Calculated properties

CMoNTa (P63mc), P3m1 order with 25% unlike pairs by PET-MAD-S 1.6 (machine-learned potential) → cell volume per atom 11 Å³ per atom
titanium(IV) carbide (P-6m2) by HISS → cell volume per atom 10 Å³ per atom [expt.: TiC (Fm-3m): volume 10.13 Å³/atom (diffraction)]
GaAlNSb (Pmc21) by PET-OMat-S (machine-learned potential) → cell volume per atom 19 Å³ per atom
defect chalcopyrite HgIn2Te4 by DFT (r2SCAN) → orientationally averaged effective hole mass (harmonic average) 0.206 m_e